{"formula": "rhombohedral HgInPSe", "sg": "R3m, No. 160", "xc": "PET-MAD-S 1.6 (machine-learned potential)", "volume [Å3/atom]": 27.3}
{"formula": "rhombohedral La2GaSe", "sg": "R-3m, No. 166", "xc": "DFT (r2SCAN)", "E_form [eV atom⁻¹]": -1.39}
{"formula": "orthorhombic PdSe2F", "sg": "C2221, No. 20", "case": "+2% uniaxial strain along [100]", "xc": "DFT (PBEsol)", "lowest zone-centre optic mode frequency (negative when imaginary) [cm⁻¹]": 57.07}
{"formula": "L12 CrPd3", "sg": "Pm-3m, No. 221", "case": "+2.25% shear strain between [110] and [001]", "xc": "SevenNet-0 (machine-learned potential)", "remark": "not the ground state; without LO-TO splitting", "highest phonon wavenumber at q = 0 (without LO–TO splitting) [cm⁻¹]": 183}
{"formula": "2H-molybdenum ditelluride", "case": "+2% uniaxial strain along [0001]", "xc": "r2SCAN+rVV10", "volume [Å3/atom]": 26.1, "experiment": "unstrained MoTe2 (P63/mmc): volume 24.96 Å³/atom (diffraction)"}
{"formula": "triclinic NaAlSnTeSe3", "sg": "P1, No. 1", "case": "at 2 GPa", "xc": "DFT (PBEsol)", "ε_s": 10.4}
{"formula": "KBaHgAs", "sg": "F-43m", "xc": "PET-OMAD-S (machine-learned potential)", "bulk modulus [GPa]": 28}
{"formula": "double perovskite barium magnesium tungstate", "xc": "DFT (PBEsol)", "longitudinal acoustic velocity (polycrystalline average) [km s⁻¹]": 5.791, "transverse acoustic velocity v_T in polycrystalline form [km s⁻¹]": 3.348, "Debye temperature (elastic) [K]": 468.8}
{"formula": "SnPb5C2", "sg": "I-4", "xc": "DFT (r2SCAN)", "volume [Å3/atom]": 27.8}
{"formula": "As2O2Te", "sg": "I4/mmm", "xc": "DFT (PBEsol)", "lowest zone-centre optic mode frequency (negative when imaginary) [cm⁻¹]": -192.3}
{"formula": "Mg2Hg2Se3Te", "sg": "P3m1", "case": "+2% biaxial strain in the (0001) plane", "xc": "evGW@r2SCAN", "computed E_gap [eV]": 0.78}
{"formula": "trigonal LiBiCl6", "sg": "P312, No. 149", "xc": "DFT (r2SCAN)", "volume [Å3/atom]": 25.3}
{"formula": "rhombohedral LuLiSSe", "sg": "R-3m, No. 166", "xc": "DFT (PBEsol)", "electron band mass [m₀]": 0.70}
{"formula": "Ta3Ir5", "sg": "Amm2", "xc": "hybrid DFT (HSE06)", "remark": "without LO-TO splitting", "highest phonon wavenumber at q = 0 (without LO–TO splitting) [cm⁻¹]": 220}
{"formula": "rhombohedral HgAl4Sb4S", "sg": "R3m, No. 160", "xc": "DFT (PBEsol)", "computed E_gap [eV]": 0.31}
{"formula": "trigonal ZrSn3S7Se", "sg": "P3m1, No. 156", "xc": "r2SCAN+D3(BJ)", "lowest zone-centre optic mode frequency (negative when imaginary) [cm⁻¹]": 18.13}
{"formula": "monoclinic W4Se3STe4", "sg": "Pm, No. 6", "xc": "rVV10", "volume [Å3/atom]": 23.6}
{"formula": "monoclinic Sc4Se3STe2", "sg": "C2, No. 5", "xc": "r2SCAN+D3(BJ)", "direction-averaged optical dielectric constant": 9.359, "zero-frequency electronic refractive index (directional average)": 3.059}
{"formula": "rhombohedral MnS2 (manganese disulfide)", "sg": "R-3m, No. 166", "case": "+1.2% biaxial strain in the (0001) plane", "xc": "rVV10", "remark": "without LO-TO splitting", "highest phonon wavenumber at q = 0 (without LO–TO splitting) [cm⁻¹]": 330, "experiment": "unstrained MnS2 (pyrite, Pa-3): highest zone-centre phonon 480 cm⁻¹ (powder, Raman scattering in diamond anvil cell)"}
{"formula": "hexagonal HfCuNiAl", "sg": "P63mc, No. 186", "xc": "hybrid DFT (HSE06)", "computed E_gap [eV]": 0.00}
{"formula": "cubic ordered PdIn0.5Al0.5", "sg": "Fm-3m, No. 225", "xc": "hybrid DFT (HSE06)", "remark": "doubtful: it includes the strain energy of another functional's geometry", "E_form [eV atom⁻¹]": -0.82}
{"formula": "tetragonal ordered AlAs0.25Sb0.75", "sg": "P-4m2, No. 115", "case": "+2% uniaxial strain along [100]", "xc": "PET-MAD-S 1.6 (machine-learned potential)", "Tr(κ_L)/3 at 300 K [W m⁻¹ K⁻¹]": 33.75, "300 K lattice thermal conductivity (LTC) transverse to the c axis [W m⁻¹ K⁻¹]": 36.66, "lattice thermal conductivity κ_L along c at 300 K [W m⁻¹ K⁻¹]": 27.92, "Tr(κ_L)/3 at 300 K with zero isotopic mass variance [W m⁻¹ K⁻¹]": 34.62}
{"formula": "orthorhombic Nb2Pd", "sg": "Fmmm, No. 69", "case": "-1% biaxial strain in the (100) plane", "xc": "DFT (PBEsol)", "lowest zone-centre optic mode frequency (negative when imaginary) [cm⁻¹]": 97.83}
{"formula": "cubic Rb2SrCdCl6", "sg": "Fm-3m, No. 225", "xc": "PBEsol+D3(BJ)", "lowest zone-centre optic mode frequency (negative when imaginary) [cm⁻¹]": -64.29, "direction-averaged optical dielectric constant": 2.873, "zero-frequency electronic refractive index (directional average)": 1.695, "birefringence Δn (n_e − n_o)": 0.000}
{"formula": "hexagonal Sr2Si3Al", "sg": "P-6m2, No. 187", "xc": "MACE-MPA-0 (machine-learned potential)", "volume [Å3/atom]": 23.8}
{"formula": "tetragonal Ni6GaAs", "sg": "P4/mmm, No. 123", "xc": "DFT (PBEsol)", "bulk modulus [GPa]": 213}
{"formula": "CsIBr2", "sg": "R-3m", "xc": "MS1", "E_form [eV atom⁻¹]": -1.16}
{"formula": "Au2Ag3", "sg": "R-3m", "xc": "SevenNet-l3i5 (machine-learned potential)", "E_form [eV atom⁻¹]": -0.04}
{"formula": "rhombohedral LaPt4Al3", "sg": "R-3m, No. 166", "xc": "r2SCAN-L", "DOS within ~0.2 eV of E_F [states/eV per atom]": 0.270}
{"formula": "cubic IrZn2", "sg": "Fm-3m, No. 225", "xc": "hybrid DFT (HSE06)", "DOS within ~0.2 eV of E_F [states/eV per atom]": 0.260, "average v_F [10⁵ m/s]": 8.961}
{"formula": "monoclinic Sc3Se2S2", "sg": "C2/m, No. 12", "xc": "optB88-vdW", "remark": "doubtful: it includes the strain energy of another functional's geometry", "E_form [eV atom⁻¹]": -2.01}
{"formula": "cubic Hf2RuRh", "sg": "Fm-3m, No. 225", "xc": "SevenNet-l3i5 (machine-learned potential)", "remark": "without LO-TO splitting", "highest phonon wavenumber at q = 0 (without LO–TO splitting) [cm⁻¹]": 103}